PET-MAD-S 1.6+D3(BJ) (machine-learned potential) predicts that Zr3Se2S4 (P-1) has a cell volume per atom of 23.7 Å3/atom.
EAM (force field) gives the (110) surface of L10 CoPt (P4/mmm) (7.5 Å film) a surface energy of 2.55 J/m2.
When GeSe (Pnma) is measured, the smallest direct gap is 1.52 eV (nanostructure, 4 layers, diffuse reflectance). HSE06@PBE predicts that a two-dimensional structure of α-GeSe (4 layers) has a theoretical minimum vertical band gap of 1.405 eV.
r²SCAN predicts that TaSi3C4 (P3m1) has a mean density of states in a window of roughly ±0.2 eV centred on E_F of 0.293 states/eV per atom.
HSEsol predicts that monoclinic ZrHfO4 (No. 7) has a theoretical largest gap near E_F of 5.569 eV and a theoretical HOMO-LUMO gap of 5.569 eV.
PBE+D3(BJ) predicts that a two-dimensional structure of monoclinic BiCdO2Cl (No. 11) (1 layer) has an EA of 3.73 eV.
GGA-PBEsol gives a neutral Th vacancy in ThSiS (I4/mmm) (30-atom cell, from the pure elements) (remark: doubtful) a formation enthalpy of 5.27 eV.
GGA-PBE predicts that rhombohedral Pt4KRbSe6 (No. 160) has a lattice constant a of 7.542 angstrom and a length of lattice vector c of 20.24 angstrom.